At the SevenNet-l3i5 (machine-learned potential) level, PbZn$_2$Se$_2$Te (#156) shows a formation enthalpy of -0.5 eV/atom. According to PET-OMat-S (machine-learned potential), Ga$_3$In$_3$P$_2$Sb$_4$ (#8) (-1.5% biaxial strain in the (001) plane) has a strain energy per atom of 4.368 meV per atom and a ⟨σ$_∥$⟩ (tension positive) of -1.568 GPa. According to DFT (r2SCAN), Ga$_5$Bi$_2$AsSb$_2$ (#119) has a formation enthalpy of -0.2 eV/atom. At the DFT (r2SCAN) level, V8Hg (I4/mmm) shows a calculated energy gap of 0.0 eV. At the hybrid DFT (HSE06) level, CoSc2O (R-3m) shows a DOS within ~0.2 eV of E$_F$ of 0.474 states/eV per atom and a mean Fermi velocity ⟨v$_F$⟩ of 4.347 10⁵ m/s. According to r²SCAN+rVV10, C$_6$H$_2$F$_4$O$_2$ (#14) (remark: doubtful) has a hole effective mass (harmonic mean over directions) of 7.724 m_e. In the lab, RuAl2 (orthorhombic TiSi2 type, Fddd) shows a Debye temperature of 520 K (ceramic, from elastic constants, ultrasonic pulse echo). At the PET-OMat-S (machine-learned potential) level, RuAl$_2$ intermetallic (#63) shows a θ$_D$ from the mean sound velocity of 515.5 K. At the hybrid DFT (HSE06) level, beryllium copper scandium telluride (Be$_2$CuScTe$_4$) (#5) shows a mass per unit volume of 5.014 g/cc and an average nearest-neighbor distance of 2.519 Å. According to LAK, Ta3Sn (Pm-3n) (at 2 GPa) has a DOS within ~0.2 eV of E$_F$ of 0.984 states/eV per atom. According to WC, Ti$_2$CN (#164) (P-3m1 order with 100% unlike pairs) (remark: doubtful: it includes the strain energy of another functional's geometry) has a configurational energy relative to the ordered P$\bar{3}$m1 structure containing 33% unlike pairs of 13.70 meV per atom. At the r²SCAN+rVV10 level, HfNbS$_3$Te (#156) (-0.75% uniaxial strain along [1-100]) shows a lattice parameter along the a axis of 3.553 Å, a lattice parameter c of 12.31 Å, a mass per unit volume of 6.083 g/cc, an average nearest-neighbor distance of 2.559 Å, a distance from hafnium to the closest atom in its first coordination shell of 2.484 Å and a longest Hf–neighbour distance in the first coordination sphere of 2.485 Å. At the TM level, IrSbTe (#198) (-1% biaxial strain in the (111) plane) shows a hole effective mass (harmonic mean over directions) of 0.269 m_e.